Simulation summary

With r²SCAN+U, we obtain for MnSnTeO₆ (P321) (remark: the magnetic order is undecided) a total magnetic moment per atom of 0.19 μB/atom. As measured, it has a saturation moment per atom of 0.5444 μB (chiral trigonal, MnSb2O6 type, powder, 2.5 K, pulsed-field magnetisation).
With r²SCAN+rVV10, we obtain for AlV₄Te₈ (C2/m) (remark: the magnetic order is undecided) a total magnetic moment per atom of 0.55 μB/atom.
Calculations on LaBiO4 (P21/c) with r²SCAN+rVV10 yield a total magnetic moment per atom of 0.00 μB/atom.
With DFT-r2SCAN, we obtain for AgBiOTe (P4/nmm) a total magnetic moment per atom of 0.00 μB/atom.
Calculations on CsMo₃Cl₇ (P3̄1c) with r²SCAN+rVV10 yield a total magnetic moment per atom of 0.00 μB/atom.
With r²SCAN+U, we obtain for Ca7Ni12MnO32 (Cm) (remark: the magnetic order is undecided) a total magnetic moment per atom of 0.10 μB/atom.
Calculations on beta-Sr2SiO4 (P21/c) with r²SCAN0 yield a total magnetic moment per atom of 0.00 μB/atom.
Calculations on FeCo₄Al₃ (P4/mmm) with DFT-r2SCAN (remark: the magnetic order is undecided) yield a total magnetic moment per atom of 0.68 μB/atom.
Calculations on CsPd₄Bi₁₂ (Im3̄) with r²SCAN+rVV10 yield a total magnetic moment per atom of 0.00 μB/atom.
With DFT-r2SCAN, we obtain for Al₈SiO₁₄ (Pmc2₁) a total magnetic moment per atom of 0.00 μB/atom.
With DFT-HSE06, we obtain for Hg2NiTeO6 (R-3) a total magnetic moment per atom of 0.00 μB/atom.
Calculations on Li₂MgF₄ (P4₁22) with DFT-r2SCAN yield a total magnetic moment per atom of 0.00 μB/atom.
Calculations on Ta₄₄VB₉₀ (C2/m) with DFT-r2SCAN (remark: the magnetic order is undecided) yield a total magnetic moment per atom of 0.01 μB/atom.
With DFT-HSE06, we obtain for ZrW2O8 (P213) a total magnetic moment per atom of 0.00 μB/atom.
With DFT-r2SCAN, we obtain for MnPt₇Sb₂ (I4/mmm) (remark: the magnetic order is undecided) a total magnetic moment per atom of 0.43 μB/atom.
With DFT-r2SCAN, we obtain for PdO₂ (P4₂/mnm) (remark: the magnetic order is undecided) a total magnetic moment per atom of 0.05 μB/atom.
Calculations on Ba₂SiTe₂Se₂ (P2₁/m) with r²SCAN+rVV10 yield a total magnetic moment per atom of 0.00 μB/atom.
Calculations on Ba8Sr7Bi8PtIn8O48 (P1) with B3LYP yield a total magnetic moment per atom of 0.00 μB/atom.
Calculations on Cs₁₃Nb₂In₆As₁₀ (P1̄) with r²SCAN+rVV10 (remark: the magnetic order is undecided) yield a total magnetic moment per atom of 0.03 μB/atom.
Calculations on TmBiTe3 (R3m) with r²SCAN+rVV10 (remark: 4f moments left out) yield a total magnetic moment per atom of 0.00 μB/atom.
With DFT-HSE06, we obtain for Li₂SnSeS₂ (Cmc2₁) a total magnetic moment per atom of 0.00 μB/atom.
With r²SCAN+rVV10, we obtain for SrEu₇Er₈Te₁₆ (R3̄m) (remark: 4f moments left out; the magnetic order is undecided) a total magnetic moment per atom of 0.22 μB/atom.
With DFT-r2SCAN, we obtain for TiNbGaC (P-3m1) a total magnetic moment per atom of 0.00 μB/atom.
Calculations on Ni₂Ir (Immm) with DFT-r2SCAN yield a total magnetic moment per atom of 0.81 μB/atom.